GeBiTe₂Se (C2), biaxial ε_∥ = -0.5%, (001) plane
functional: HSE06+D3(BJ)
remark: without LO-TO splitting
highest zone-center phonon frequency: 311 cm⁻¹

NiCo₄ (Immm), under biaxial strain of +2.4% in the (100) plane, other dimensions fixed
functional: DFT (r2SCAN)
mean distance to the nearest neighbour: 2.469 Å
shortest distance from Ni to its first shell of neighbours: 2.469 Å
longest distance from Ni to its first shell of neighbours: 2.535 Å

LiO (dilithium peroxide) (P4₂/mnm)
functional: hybrid DFT (HSE06)
calculated smallest direct gap: 5.907 eV
experiment: LiO (P63/mmc): optical gap 3.0 eV (powder, 295 K, UV/Vis diffuse reflectance)

Zn₃LiTlO₄ (Cm)
functional: DFT (PBEsol)
mean electronic relative permittivity: 5.788
long-wavelength refractive index (mean over directions): 2.406

In3Al2P5 (I-4m2), +2% biaxial strain in the (001) plane, other dimensions held
functional: rVV10
energy relative to the unstrained cell: 8.646 meV/atom
mean in-plane stress, positive in tension: 2.756 GPa

HgCa₂F₆ (Immm), under biaxial strain of +2.4% in the (001) plane, other dimensions fixed
functional: DFT (PBEsol)
static dielectric constant: 11.1

Zn₄CaO₅ (I4/mmm)
functional: rigid-ion Morse (force field)
volume: 10.3 Å³ per atom

CrCuCoS₄ (P222)
functional: DFT (LDA)
density of states within about 0.4 eV of the Fermi level: 0.694 states/eV per atom
spin polarisation near the Fermi level: -14.62 %
largest spin moment on one atom: 0.780 μB

TaHfB₄ (P6/mmm)
functional: RPA@r2SCAN
formation energy: -0.85 eV per atom

PtCoCa₂N (P4/mmm)
functional: DFT (r2SCAN)
elastic constant C33: 349.7 GPa
elastic constant C44: 34.84 GPa
Drude plasma energy (mean over directions): 3.857 eV
Drude plasma energy (in the basal plane): 1.739 eV
Drude plasma energy (along c): 6.212 eV
resistivity times mean free path, ρλ (mean over directions): 18.35 10⁻¹⁶ Ω m²

TiSn3S3Se5 (P3m1), -0.8% uniaxial strain along [1-100]
functional: DFT (LDA)
remark: doubtful: the cells may differ in a second way, such as a distortion that only some of them made, so their differences needn't come from the stated change
calculated smallest direct gap: 0.315 eV

ordered KSe₀.₅S₀.₅ (P6₃mc)
functional: DFT (r2SCAN)
density: 2.450 g/cm³
mean distance to the nearest neighbour: 2.778 Å
lattice constant a: 5.161 Å
lattice constant c: 11.12 Å
mean distance from S to its nearest neighbour: 2.291 Å
mean distance from Se to its nearest neighbour: 2.291 Å

Cs2K2H3Br (Pmmm)
functional: HISS+SOC
calculated band gap: 3.93 eV

YHBrI (P63mc)
functional: r2SCAN+rVV10
calculated smallest direct gap: 3.693 eV

B2 InRh, biaxial ε_∥ = +1.6%, (110) plane
functional: SCAN
density of states within about 0.2 eV of the Fermi level: 0.526 states/eV per atom
mean Fermi velocity: 4.332 10⁵ m/s
energy relative to the unstrained cell: 4.421 meV/atom
mean in-plane stress, positive in tension: 3.461 GPa

AlCdLiS₃ (Cm)
functional: DFT (PBEsol)
remark: without LO-TO splitting
highest zone-center phonon frequency: 470 cm⁻¹

ZrAl₂BaO₆ (P-3m1)
functional: DFT (r2SCAN)
density: 4.914 g/cm³
mean distance to the nearest neighbour: 1.938 Å
lattice constant a: 3.538 Å
lattice constant c: 11.80 Å
mean distance from the Ba site to its 6 nearest neighbours: 2.593 Å

ZnLaCa (I4mm)
functional: hybrid DFT (HSE06)
density of states within about 0.2 eV of the Fermi level: 0.911 states/eV per atom
mean Fermi velocity: 2.613 10⁵ m/s
shear modulus (Hill average): 19.97 GPa
Young's modulus (Hill average): 48.44 GPa
elastic constant C11: 51.62 GPa
elastic constant C12: 12.87 GPa

Ca4ZnCuO6 (C2/m)
functional: DFT (PBEsol)
net magnetic moment: 0.08 μB per atom

VBaO₂H (P4/mmm)
functional: r2SCAN+rVV10
net magnetic moment: 0.40 μB per atom

AgGeNO (Pmc21)
functional: r2SCAN+D3(BJ)-ATM
formation energy: -0.53 eV per atom

PtTeCl₂ (P2₁/m)
functional: r2SCAN+rVV10
formation energy: -0.63 eV per atom

PtZr₆Sb₂ (P-62m)
functional: DFT (r2SCAN)
lowest optical phonon at the zone centre (negative if imaginary): 96.04 cm⁻¹

ordered Hf₀.₇₅Zr₀.₂₅Pb₂ (Cm)
functional: vdW-DF-cx
remark: doubtful: it includes the strain energy of another functional's geometry
energy of mixing from ZrPb2 and HfPb2 in the Cmcm structure: 0.148 meV/atom

ordered Pt₂Si₀.₅Ge₀.₅ (Imma)
functional: MACE-MPA-0 (machine-learned potential)
volume: 15.7 Å³ per atom

Au₂CuLa₄Ge (Pmm2)
functional: TM
remark: doubtful: it includes the strain energy of another functional's geometry
formation energy: -0.57 eV per atom

Ga7P3As3Sb (R3m)
functional: GFN1-xTB (tight binding)
elastic constant C44: 25.74 GPa
Poisson's ratio (Hill average): 0.299
Vickers hardness (empirical estimate): 4.289 GPa
longitudinal speed of sound in a polycrystal: 4.649 km/s
transverse speed of sound in a polycrystal: 2.489 km/s
elastic Debye temperature: 287.0 K

brookite titanium(IV) oxide (Pbca), under uniaxial strain of +1.6% in the [001] direction
functional: DFT (r2SCAN)
volume: 10.8 Å³ per atom
experiment: unstrained TiO2 (Pbca): volume 10.72 Å³/atom (diffraction)

TlKO₂ (P-3m1)
functional: mBJ
hole mass (harmonic mean over directions): 1.490 m_e

o-MAX AlMo₂TiC₂
functional: DFT (PBEsol)
remark: without LO-TO splitting
highest zone-center phonon frequency: 727 cm⁻¹
experiment: highest zone-centre phonon 704.2 cm⁻¹ (powder, Raman)

CrRbF₆ (R-3), biaxial ε_∥ = -1.2%, (0001) plane
functional: DFT (r2SCAN)
largest spin moment on one atom: 0.907 μB
energy relative to the unstrained cell: 0.662 meV/atom
mean in-plane stress, positive in tension: -0.610 GPa

Mo₂TiSiC₂ (P6₃/mmc)
functional: PET-OMAD-S (machine-learned potential)
formation energy: -0.53 eV per atom